First-principles data

InAlPAs [Pm] by MACE-MPA-0 (machine-learned potential) => cell volume per atom 24.8 A^3/atom
ordered GeS0.5Se0.5 [Pmn2_1], [100], [001] shear strain component = +1.2% by rVV10 => mean nearest-neighbour distance 2.538 angstrom, shortest bond length from Ge to its first coordination sphere 2.474 angstrom, largest Ge–ligand distance in the first coordination shell 2.631 angstrom
1T-tin(IV) selenide [P-3m1] by r²SCAN+rVV10 => lowest ω_opt(Γ) (< 0 if imaginary) 122.9 cm⁻¹
CsFeBr4 [P4/mmm] by r²SCAN+rVV10 => highest spin moment of any atom 3.790 μ_B
MnFeO3 [R3c] by TPSS (remark: not the ground state) => magnetic moment per atom 1.53 Bohr magnetons per atom
tetragonal perovskite barium titanium oxide, ε = +2.4% along [110], all other strain components zero by GW (G₀W₀@PBE) => calculated VBM–CBM gap 3.22 eV; vs experimental value: BaTiO3 (P4mm): band gap = 3.2 eV (undoped)
Fe8Ni15C6 [Fm-3m] by GGA-PBE => magnetic moment per atom 0.65 Bohr magnetons per atom
Ta2WMoS8 [Pmm2], +0.8% [100] uniaxial strain by PBE+D3(BJ) => largest Ta–ligand distance in the first coordination shell 2.461 angstrom, mean strain normal to the load axis -0.133 %
CdZn5SeTe5 [P3m1], under biaxial strain of +0.8% in the (11-20) plane by vdW-DF => hole effective mass mh* harmonically averaged over directions 0.300 m0
Pr2TiAlO6 [R-3], +0.5% [0001] uniaxial strain by SevenNet-l3i5 (machine-learned potential) => elastic strain energy 0.175 meV/atom, uniaxial tensile stress (negative in compression) 0.948 GPa
Mg6BSi2 [P-62m], at the lattice parameters of Ti6BSi2 by r²SCAN => Fermi-level density of states 0.250 states/eV per atom
ordered Sn0.5Ge0.5 [Fmmm], [010], [100] shear strain component = +2.25% by GGA-PBE (remark: without LO-TO splitting) => maximum zone-center phonon frequency (no LO-TO splitting) 192 cm⁻¹
TiVO4 [P21/m], -3% uniaxial strain along [010] by GGA-PBEsol => cell volume per atom 15.6 A^3/atom
LaTe3, sheet by revPBE (remark: doubtful) => mean density of states in a window of roughly ±0.2 eV centred on EF 0.229 states/eV per atom
AgPd6AuSn4 [P-3m1], P = 1.5 GPa by GGA-PBE => volumetric strain -1.207 %
ordered BaTe0.25Se0.75 [Pm-3m] by LDA (remark: without LO-TO splitting) => maximum zone-center phonon frequency (no LO-TO splitting) 142 cm⁻¹
Be2Zn2SeSTe2 [P3m1] by revPBE => hole effective mass mh* harmonically averaged over directions 0.313 m0
Cr3Si-type Nb3Si by PET-OMat-S (machine-learned potential) => cell volume per atom 16.8 A^3/atom; vs experimental value: Nb3Si (Pm-3m): volume = 18.79 Å³/atom (diffraction)
Mg2LaTaO6 [C2/m] by MACE-MPA-0+D3(BJ) (machine-learned potential) => ΔHf -3.06 eV per atom
RuNiGeSi [Pm] by GGA-PBEsol => mass per unit volume 8.193 g/cm³, mean nearest-neighbour distance 2.353 angstrom, cell length a 5.630 angstrom, cell parameter along the b axis 3.066 angstrom, unit-cell parameter c 6.116 angstrom, lattice angle β of the conventional cell 90.07 deg
ordered Hf0.5Ti0.5Ge [P2_1/m] by PBEsol+D3(BJ) => cell volume per atom 16.2 A^3/atom
V2WTi [Fm-3m] by GGA-PBEsol => mass per unit volume 9.677 g/cm³, mean nearest-neighbour distance 2.649 angstrom, cell length a 6.118 angstrom, mean bond length between the Ti site and its 8 nearest neighbours 2.649 angstrom
MnNiP [P-62m], +1.6% biaxial strain in the (11-20) plane by GGA-PBE => magnetic moment per atom 0.75 Bohr magnetons per atom
2H-silicon carbide, under biaxial strain of -0.75% in the (0001) plane by GFN1-xTB (tight binding) => elastic strain energy 1.978 meV/atom, half-trace of the in-plane stress tensor (compression negative) -3.780 GPa